Simulation summary

With HSE06, we obtain for Ti6Sc2N in P-3m1 a volume of 17.1 Å³/atom.
With rVV10, we obtain for C₂₀H₁₂N₄NiS₈ in P1̄ a density of states within about 0.4 eV of the Fermi level of 0.103 states/eV per atom, a spin polarisation near the Fermi level of -6.89 % and a largest spin moment on one atom of 0.253 μB.
Calculations on InGaS3 in P63/mmc with optB88-vdW yield a volume of 21.9 Å³/atom.
Calculations on In2PdAu3Sn3 in P3m1 with SevenNet-l3i5 (machine-learned potential) yield a volume of 24.0 Å³/atom.
Calculations on Ti₅C₃P₂ in R3̄m with r2SCAN yield a density of states within about 0.2 eV of the Fermi level of 0.453 states/eV per atom.
Calculations on C14H8Se2 in Pbca (at 2 GPa) with HSE06+D3 yield a longest distance from Se to its first shell of neighbours of 1.872 Å and a change in volume of -13.21 %.
Calculations on MgSc₂N in P6₃/mmc (-3% equibiaxial strain in (0001)) with r2SCAN (remark: doubtful) yield an energy relative to the unstrained cell of 24.86 meV/atom.
Calculations on Zr₃S₂Se₂Te₂ in P3̄m1 with r2SCAN+D3(BJ) yield a lattice constant a of 3.808 Å, a lattice constant c of 18.86 Å, a density of 5.263 g/cm³, a mean distance to the nearest neighbour of 2.680 Å, a shortest distance from S to its first shell of neighbours of 2.552 Å and a longest distance from S to its first shell of neighbours of 2.552 Å.
Calculations on Hf2Ta5 in I4/mmm with PBEsol yield a density of states within about 0.2 eV of the Fermi level of 1.447 states/eV per atom.
With r2SCAN, we obtain for Cd2Al3GaS8 in C2 an energy of formation of -1.09 eV/atom.
Calculations on B19 TiPt in Pmma (+1.5% uniaxial strain along [010]) with WC yield a reflectance at 589 nm of 49.08 %, a refractive index at 589 nm of 3.458, an extinction coefficient at 589 nm of 2.700, a refractive index at 193 nm of 1.416 and an extinction coefficient at 193 nm of 2.460.
Calculations on SnCl₂F in I4/mmm with HSE06 yield a theoretical smallest direct gap of 3.223 eV.
Calculations on MgRuNi₂C in P4/mmm with AM05 yield an energy of formation of -0.11 eV/atom.
Calculations on purple gold (AuAl₂) (+2% strain along [110], no Poisson relaxation) with LDA yield a density of states within about 0.2 eV of the Fermi level of 0.296 states/eV per atom and a mean Fermi velocity of 11.22 10⁵ m/s.
With TASK, we obtain for Mn₃FeB₃C in Pm (+2.4% biaxial strain in (001), no Poisson relaxation) a net moment of 1.26 μB/atom.
With PBEsol, we obtain for Hf₃TaTi₄ in P4/mmm (in the unit cell of Hf₃TaMn₄) a density of states within about 0.2 eV of the Fermi level of 1.369 states/eV per atom.
Calculations on Cu₂CdHfSe₄ in I4̄2m with HSE06 yield a theoretical band gap of 2.04 eV.
With HSE06, we obtain for A15 V₃Pd (sheared by +1.2% between the [110] and [001] axes) a density of states within about 0.2 eV of the Fermi level of 1.129 states/eV per atom, an energy relative to the unstrained cell of 0.472 meV/atom and a shear stress of 0.940 GPa.
Calculations on RbMgCrCl₆ in P312 (opposite spins on successive (101̄0) layers) with HSE06 yield a largest spin moment on one atom of 2.959 μB.
With PBEsol, we obtain for VCo in Pm3̄m (-1.5% uniaxial strain parallel to [111]) a volume of 11.6 Å³/atom.
Calculations on RuB in P6̄m2 (-0.8% uniaxial strain parallel to [112̄0]) with HSE06 yield a theoretical band gap of 0.00 eV.
With HSE06+D3, we obtain for C₁₂H₁₂Br₂Cl₂CuN₂ in P1̄ (+3% equibiaxial strain in (001)) a volume of 12.7 Å³/atom. In the lab, unstrained C12H12Br2Cl2CuN2 (P-1) shows a volume of 12.40 Å³/atom (111 K, diffraction).
Calculations on Sc₂W₂BC₂ in P1 with PBEsol yield a theoretical band gap of 0.00 eV.
With HSE06, we obtain for Ba₂Sc₂O₅ in P4/mmm a lattice constant a of 4.139 Å, a lattice constant c of 8.232 Å, a density of 5.235 g/cm³ and a mean distance to the nearest neighbour of 2.219 Å.